compound  space group  case  theory  theoretical energy gap [eV]  experiment
rubidium hexafluorotantalate  Fm-3m  -  TASK  8.17  -
NbW  Fd-3m  -  HSEsol  0.00  -
ZrTi2SnS8  P2/m  +0.75% biaxial strain in the (001) plane  r2SCAN+D3(BJ)  0.19  -
SrAg5Zn  I-4m2  -  DFT (r2SCAN)  0.00  -
Ge2Si  Imma  -  HISS+SOC  1.15  -
NaAgS  F-43m  -  rSCAN  0.70  -
cubic potassium tantalate  -  +2.4% uniaxial strain along [001]  DFT (r2SCAN)  2.55  unstrained KTaO3 (Pm-3m): band gap 3.5 eV (powder, diffuse reflectance)
Ca2YS3  P-3m1  +3% uniaxial strain along [0001]  DFT (r2SCAN)  0.00  -